compound & space group & system & functional & remark & result & experimental value \\
\hline
rock-salt PbSe & Fm-3m & - & r²SCAN & - & length of lattice vector a 6.178 Å & a = 6.15 Å (NaCl type) \\
rock-salt TiN & Fm-3m & (001) surface, 16.8 Å film & MACE-MPA-0 (machine-learned potential) & - & surface energy γ 1.25 J m⁻² & - \\
PtPd & - & (101) slab, ~14 Å thick ({111} of the parent cubic lattice) & GGA-PBEsol & - & DOS within ~0.2 eV of E_F 1.911 states/eV per atom & - \\
monoclinic GaAl3As4 (010) & Cm & 4.0-Å-thick slab & r²SCAN & doubtful: it includes the strain energy of another functional's geometry & surface energy γ 0.64 J m⁻² & - \\
rock-salt NbC & Fm-3m & - & PET-OMat-S (machine-learned potential) & - & bulk modulus B_0 284 GPa & bulk modulus = 296 GPa \\
hexagonal indium(II) sulfide (InS) & P-6m2 & neutral Va_In (site 1 of 2), 32-atom simulation cell & PBEsol+D3(BJ) & - & computed maximum bandgap in the neighbourhood of the Fermi energy 0.776 eV; computed energy gap between occupied and unoccupied states 0.000 eV & undoped InS (orthorhombic, Pnnm): band gap = 1.9 eV \\
orthorhombic TiTaCo2Si2 (100) & Pmn21 & 3.6-Å-thick slab & GGA-PBE & - & work function φ 4.46 eV & - \\
C54 titanium disilicide (001) & Fddd & 10.7-Å-thick slab & PBE+rVV10L & - & work function φ 3.76 eV & TiSi2 (Fddd): work function = 3.95 eV \\
monoclinic Al2Ga3As5 & Cm & - & LDA & - & computed maximum bandgap in the neighbourhood of the Fermi energy 0.848 eV; computed energy gap between occupied and unoccupied states 0.848 eV & Al0.40Ga0.60As (alloy, F-43m): band gap = 1.92 eV (film, 296 K, band-edge photoluminescence peak energy, composition by AES) \\
Lu3TaO7 & Cmcm & - & GGA-PBE & - & mean atomic volume 12.6 A^3/atom & - \\
KCl & - & (110) film, about 9 Å thick, with Na for the outermost K & HSE06@PBE & - & computed E_g (direct) 5.444 eV & - \\
A15 Nb3Ga & - & - & r²SCAN & - & length of lattice vector a 5.164 Å & a = 5.164 Å (diffraction) \\
CuP2 & P21/c & (110) surface, 3.5 Å film & GGA-PBEsol & - & surface energy γ 0.87 J m⁻² & - \\
trigonal Si6Sn3Ge2C & P3 & - & r²SCAN & - & mean atomic volume 21.6 A^3/atom & - \\
monoclinic Ga4Te3S & Cm & - & rVV10 & - & formation energy per atom -0.40 eV per atom & - \\
C15 ScAl2 & Fd-3m & neutral Va_Al, 24-atom supercell, Sc-rich conditions & SevenNet-l3i5 (machine-learned potential) & - & formation energy E_f 0.74 eV & - \\